Simulation summary

In the lab, Zn3P2 (P42/nmc) shows a band gap of 1.5 eV (tetragonal, direct) and a density of 4.485 g/cm³ (300 K, pycnometry). Within HSE06, α-Zn3P2 (P42/nmc) is found to have a calculated direct band gap of 1.17 eV and a ρ_calc of 4.58 g/cm^3.
In experiments on Ba4Mn3O10 (Cmce), the ordered moment is 2.23 μB (orthorhombic, zigzag chains of face-sharing trimers, powder, for Mn, neutron diffraction). Ba4Mn3O10 (Cmce) was studied in r2SCAN+U, where its largest atomic magnetic moment equals 2.55 Bohr magnetons, its saturation magnetisation μ_0M_s equals 0.00 T and its energy by which FM order is favored over the best competing order equals -20 meV per magnetic atom.
Within r2SCAN+rVV10, Ge2AsSe2 (R3m) is found to have a V/N of 23.0 A^3/atom.
Within r2SCAN+rVV10, AgCuHgSiTe4 (I-4) is found to have a formation energy of -0.12 eV/atom.
Within r2SCAN+rVV10, SbAsO4 (P21/m) is found to have an incompressibility of 38 GPa.
Within r²SCAN, ordered In1.5Al0.5O3 (R-3) is found to have a V/N of 11.8 A^3/atom.
Within the Boltzmann equation for a metal (r2SCAN, scaled by Ziman's formula, with PBEsol's spin-orbit correction), ScHfAu4 (P4/mmm) (spin-orbit: if heavy) is found to have a Ziman resistivity ρe-ph at T = 77 K (r²SCAN plus SOC correction, if any) of 3.97 μΩ·cm.
ordered Ta0.5Nb0.5C (R-3m) was studied in r²SCAN, where its α²F-weighted log-average phonon energy from r2SCAN equals 22.9 meV, its clean-limit London penetration depth equals 38 nm, its coherence length ξ of the defect-free superconductor calculated with the r2SCAN functional equals 45 nm, its r2SCAN superconducting gap anisotropy on the Fermi surface equals 28 % and its r2SCAN-calculated λ × mean-squared phonon energy equals 1257 meV².
In the lab, LiPb (Pm-3m) shows a volume of 21.84 Å³/atom (diffraction). beta-LiPb was studied in r²SCAN, where its V/N equals 22.2 A^3/atom.
ScW2C3 (R-3m) was studied in anisotropic Eliashberg theory in r2SCAN, where its r2SCAN superconducting critical temperature from the anisotropic Eliashberg equations equals 15.8 K.
Experimentally, MnTe (P63/mmc) has a formation enthalpy of -111.3 kJ/mol (powder, 298 K, calorimetry). NiAs-type MnTe was studied in r²SCAN, where its formation energy equals -0.56 eV/atom.
LaBi2 (I4/mmm) was studied in r2SCAN+rVV10, where its V/N equals 37.1 A^3/atom.